Within DFT (PBEsol), the point defect Mo$_{Ge}$ in α-germanium (1-in-54 replacement) is found to have a density of states within about 0.4 eV of the Fermi level of 0.108 states/eV per atom, a spin polarisation near the Fermi level of -17.04 %, a net spin moment of the cell of 1.971 μB and a largest spin moment on one atom of 1.285 μB. monoclinic SnGeS$_3$ in P2$_1$/c was studied in r2SCAN+rVV10, where its lattice constant a equals 7.285 Å, its lattice constant b equals 10.11 Å, its lattice constant c equals 6.855 Å, its density equals 3.919 g/cm³, its mean distance to the nearest neighbour equals 2.297 Å and its β of the conventional cell equals 105.1 °. Measurements on it find b = 10.22, c = 6.873 Å (on the paper's own axes) and a density of 3.879 g/cm³ (monoclinic, calculated from X-ray cell). a tetragonal VMo$_2$O$_6$(001) slab in P4$_2$/mnm (8.3 Å thin film) was studied in DFT (PBEsol), where its density of states within about 0.2 eV of the Fermi level equals 0.412 states/eV per atom, its spin polarisation near the Fermi level equals 30.38 % and its largest spin moment on one atom equals 0.671 μB. Hg2Mg3ZnSSe5 in Cm was studied in HSE06 hybrid DFT, where its density equals 5.111 g/cm³, its mean distance to the nearest neighbour equals 2.517 Å, its lattice constant a equals 13.93 Å, its lattice constant b equals 4.205 Å, its lattice constant c equals 11.85 Å and its β of the conventional cell equals 115.3 °. The point defect Gd$_{Nb}$ (site 2 of 2) in beta-bismuth niobate (1-in-4 replacement) was studied in PBEsol+U, where its net spin moment of the cell equals 7 μB and its largest spin moment on one atom equals 6.848 μB. a cubic CrNaCs$_2$F$_6$(110) slab in Fm$\bar{3}$m (12.2 Å thin film) was studied in r2SCAN meta-GGA, where its surface energy equals 0.43 J/m². The point defect Bi$_{P}$ in chalcopyrite zinc tin phosphide in I$\bar{4}$2d (1-in-16 replacement) was studied in DFT-LDA, where its calculated widest gap near the Fermi level equals 0.407 eV and its calculated gap between filled and empty levels equals 0.407 eV. Measurements on undoped ZnSnP2 (chalcopyrite, I-42d) find a band gap of 1.45 eV. Within DFT (PBEsol), Au substituting for Pd in SrPdGe3 in I4mm (1 in 5) is found to have a density of states within about 0.4 eV of the Fermi level of 0.316 states/eV per atom. The point defect La$_{Au}^{0}$ in monoclinic Au$_2$Rh$_7$La$_3$ in C2/m (36 atoms/cell) was studied in HSEsol, where its density of states within about 0.4 eV of the Fermi level equals 0.468 states/eV per atom. The point defect Ni$_{Al}$ (site 1 of 2) in tetragonal Al$_3$Pt$_{12}$W in P4/mmm (1-in-6 replacement) was studied in SevenNet-0 (machine-learned potential), where its substitution energy equals 2.55 eV. Within r2SCAN+rVV10, the point defect Mn$_{Si}$ in wurtzite-stannite HgCu$_2$SiS$_4$ (1-in-4 replacement) is found to have a substitution energy of 0.41 eV. A sheet of MoSeTe in P63mc (2 layers) was studied in HSE06@PBE (remark: doubtful), where its ionization potential equals 4.30 eV. Within HSE12s, InGa2Te4 in I-4 is found to have a density of states within about 0.4 eV of the Fermi level of 0.449 states/eV per atom. The point defect S$_{As}$ in tetragonal AlIn$_2$As$_2$Sb in I$\bar{4}$m2 (1-in-10 replacement) was studied in r2SCAN meta-GGA, where its lattice constant a equals 4.326 Å, its lattice constant c equals 18.34 Å, its mean distance from the doped site to its 4 nearest neighbours equals 2.604 Å and its change in volume per atom equals 0.581 %. The point defect Va$_{Ru}^{0}$ (next to 9 Al, 1 Ni and 4 Ru) in orthorhombic Al$_6$NiRu$_3$ in Amm2 (30-atom supercell, elemental reference states) was studied in DFT (PBEsol), where its formation energy equals 1.94 eV. Within AM05, an orthorhombic NiMgO$_3$(100) slab in Pnma (7.7 Å thin film) is found to have a calculated band gap of 0.00 eV.